Task: estimate the DFT (r2SCAN) result for ordered Ge0.5Si0.5 (P2_1).
Answer: heat of formation 0.01 eV/atom

Q: What does DFT (r2SCAN) give for Mg4PdPt (I422)?
A: The heat of formation is -0.64 eV/atom.

Q: What does r2SCAN+rVV10 give for Y4BiPdTe3 (R3m)?
A: The heat of formation is -1.30 eV/atom.

Task: estimate the DFT (r2SCAN) result for Sr3LaTi4N8 (Pmm2).
Answer: heat of formation -1.62 eV/atom

Q: What does r2SCAN+rVV10 give for AgCuZnSiTe4 (I-4)?
A: The heat of formation is -0.21 eV/atom.

Task: estimate the r2SCAN+rVV10 result for PbSnO3 (R-3).
Answer: heat of formation -1.66 eV/atom

Task: estimate the DFT (r2SCAN) result for SrBr3 (R-3c).
Answer: heat of formation -1.60 eV/atom

Task: estimate the DFT (r2SCAN) result for Mg2Au (P6_222).
Answer: heat of formation -0.41 eV/atom

Task: estimate the r2SCAN+rVV10 result for Pb25Mg7Se8S24 (R3m).
Answer: heat of formation -0.84 eV/atom

Q: What does r2SCAN+U give for magnesium molybdate (P2_1/c)?
A: The heat of formation is -2.34 eV/atom.
When MgMoO4 (monoclinic, C2/m) is measured, the formation enthalpy is -2.419 eV/atom (298 K).

Task: estimate the DFT (r2SCAN) result for TlGeTaO5 (Pna2_1).
Answer: heat of formation -2.25 eV/atom

Task: estimate the r2SCANh result for BaSrZr2SeS5 (P2_1/m).
Answer: heat of formation -2.12 eV/atom

Task: estimate the r2SCAN+U result for Ca4Cu5O10 (Cmme).
Answer: heat of formation -1.85 eV/atom

Q: What does r2SCAN+rVV10 give for Na2PdH6 (Fm-3m)?
A: The heat of formation is -0.24 eV/atom.

Q: What does HSE06+D3 give for (SF3)(BF4) (Pnma)?
A: The heat of formation is -2.30 eV/atom.
Experimentally, (SF3)(BF4) (phase not stated) has a formation enthalpy of -2025 kJ/mol (298 K).

Task: estimate the DFT (r2SCAN) result for Sc5As4Se (Immm).
Answer: heat of formation -1.68 eV/atom

Q: What does HSE06+D3 give for cuprous azide (I4_1/amd)?
A: The heat of formation is 0.66 eV/atom.
In the lab, it shows a formation enthalpy of 281 kJ/mol.

Task: estimate the r2SCAN+U result for Ca5VO6 (C2/m).
Answer: heat of formation -3.08 eV/atom

Task: estimate the hybrid DFT (HSE06) result for Zn2GeSiAs4 (I-4).
Answer: heat of formation -0.25 eV/atom

Q: What does r2SCAN+rVV10 give for BaCaCdSb2 (Cmc2_1)?
A: The heat of formation is -1.07 eV/atom.

Q: What does DFT (r2SCAN) give for Pd2Be3B (P6_3/mmc)?
A: The heat of formation is -0.24 eV/atom.

Task: estimate the r2SCAN+rVV10 result for PdPt2Te3 (P6_3/mmc).
Answer: heat of formation -0.25 eV/atom

Task: estimate the HSE06+D3 result for Ba3MgCd5As6 (Pnma).
Answer: heat of formation -0.80 eV/atom

Q: What does DFT (r2SCAN) give for Sr4BeSi3B2O14 (P-42_1m) (no spin)?
A: The heat of formation is -3.11 eV/atom.

Task: estimate the r2SCAN+rVV10 result for LiTaOsSn (F-43m).
Answer: heat of formation -0.34 eV/atom

Q: What does DFT (r2SCAN) give for dilithium oxide (I4_1/amd)?
A: The heat of formation is -1.88 eV/atom.
In the lab, Li2O (anti-fluorite, Fm-3m) shows a formation enthalpy of -142.6 kcal/mol (298 K).

Q: What does r2SCAN+rVV10 give for Cu2HgGeTeS3 (Cm)?
A: The heat of formation is -0.29 eV/atom.

Q: What does DFT (r2SCAN) give for Ba3Zn2Ga4 (P-62m)?
A: The heat of formation is -0.44 eV/atom.

Task: estimate the DFT (PBEsol) result for NaAuS (Ccc2).
Answer: heat of formation -0.64 eV/atom

Q: What does DFT (r2SCAN) give for HfCoSn (P-62m)?
A: The heat of formation is -0.38 eV/atom.

Q: What does DFT (r2SCAN) give for V3C8O6 (P-31m)?
A: The heat of formation is -1.29 eV/atom.

Task: estimate the DFT (r2SCAN) result for AgTe3 (I4/mmm).
Answer: heat of formation 0.01 eV/atom